Within r2SCAN, Ca2Au3In6 (space group P-62m) is found to have a DOS at EF with SOC of 0.33 per eV per atom.

K₂Mg₂SeS₂ (space group C2/m) was studied in HSE06, where its theoretical E_gap equals 2.73 eV.

Mg₂Ru₅AlB₂ (space group P4/mbm) was studied in r2SCAN, where its modulus of the aluminum nuclear quadrupole coupling e²Qq/h equals 0.869 MHz, its highest nuclear quadrupole resonance frequency of aluminum equals 0.261 MHz, its principal component of the electric field gradient at the boron site equals 0.29 ×10²¹ V/m², its ηQ(B) equals 0.79, its modulus of the boron nuclear quadrupole coupling e²Qq/h equals 0.288 MHz and its highest nuclear quadrupole resonance frequency of boron equals 0.158 MHz.

Within r2SCAN, Sc₇Ag₂Te₂ (space group Imm2) (remark: metallic, and in good metals electrons carry most of the heat) is found to have a bulk modulus divided by modulus of rigidity of 2.17, a speed of sound (longitudinal) of 4.80 km s⁻¹, a S-wave velocity VS of 2.56 km s⁻¹, an average speed of sound of 2.86 km s⁻¹, a TD of 298 K and a κ_min of 0.68 W/(m K).

Within r2SCAN, La3Ni2Zn4 (space group C2/m) is found to have a L* of 82, a CIELAB a* of 2, a CIELAB yellow-blue coordinate b* of -1 and a C* value in CIELAB color space of 2.

Within r2SCAN+rVV10, UV₂Se₆ (space group C2/m) is found to have a theoretical E_gap of 0.00 eV.

NbPtSi (space group Pnma) was studied in r2SCAN, where its volume per atom equals 15.2 A^3/atom. When it is measured, the volume is 15.00 Å³/atom (diffraction).

Within r2SCAN, BaMg₂PtZn (space group I4mm) is found to have a compression modulus of 46 GPa.

Within r2SCAN, TbNi₄B (space group P6/mmm) is found to have a ⟨V_Bader⟩(Tb) of 15.3 Å3, a ⟨V_Bader⟩(Ni) of 12.5 Å3 and a ⟨V_Bader⟩(B) of 7.7 Å3.

Ta2PtTe6 (space group C2/m) was studied in r2SCAN+rVV10, where its ε2 at 3 eV excluding the intraband (Drude) term equals 12 and its ε2 at 5 eV excluding the intraband (Drude) term equals 10.

YMgZn₄ (space group P6/mmm) was studied in r2SCAN, where its ε2 at 3 eV excluding the intraband (Drude) term equals 15 and its ε2 at 5 eV excluding the intraband (Drude) term equals 7.9.

FrRbSO₄ (space group P3m1) was studied in r2SCAN, where its me* in the ab plane equals 0.43 mₑ and its electron effective mass along c equals 0.42 mₑ.

Y2Ni12As7 (space group P-6) was studied in r2SCAN, where its electron occupation of the 4p subshell per arsenic atom equals 3.9 and its As 4p-band center vs. EF (occupied states) equals -5.03 eV.

Within r2SCAN, TiPt8Cu2 (space group C2/m) is found to have an electron occupation of the 3d subshell per titanium atom of 2.7, a Ti 3d-band center vs. EF (occupied states) of -3.11 eV, an electron occupation of the 5d subshell per platinum atom of 9.0, a Pt 5d-band center vs. EF (occupied states) of -3.56 eV, an electron occupation of the 3d subshell per copper atom of 9.7 and a Cu 3d-band center vs. EF (occupied states) of -2.46 eV.

Within r2SCAN, CrTiVSe₄ (space group Cm) is found to have a compression modulus of 65 GPa.

Within r2SCAN, ordered Hf₀.₅Zr₀.₅TaSn (space group I4mm) is found to have a modulus of the zirconium nuclear quadrupole coupling e²Qq/h of 30.2 MHz, a highest nuclear quadrupole resonance frequency of zirconium of 9.07 MHz, a principal component of the electric field gradient at the tantalum site of -14.6 ×10²¹ V/m², a ηQ(Ta) of 0.01, a modulus of the tantalum nuclear quadrupole coupling e²Qq/h of 1120 MHz and a highest nuclear quadrupole resonance frequency of tantalum of 240 MHz.